DFT results

Q: What does r²SCAN give for wurtzite-stannite Cu2HgGeS4?
A: The mean atomic volume is 19.9 Å3/atom.
As measured, Cu2HgGeS4 (I-42m) has a volume of 19.84 Å³/atom (diffraction).

Q: What does GGA-PBEsol give for GdCoGe3 (I4mm, tetragonal)?
A: The net magnetic moment μ is 1.37 μB/atom.

Task: estimate the r²SCAN result for Zr3TaIn2C2 (P3m1, trigonal).
Answer: mean atomic volume 17.6 Å3/atom

Task: estimate the GGA-PBEsol result for wurtzite GaP (P63mc) (+1.12% shear strain between [1-100] and [11-20]).
Answer: m_h* (harmonic average over directions) 0.263 mₑ, elastic strain energy 0.421 meV/atom and shearing stress 0.599 GPa
Experimentally, unstrained GaP (sphalerite, F-43m) has a hole mass of 0.67 m_e.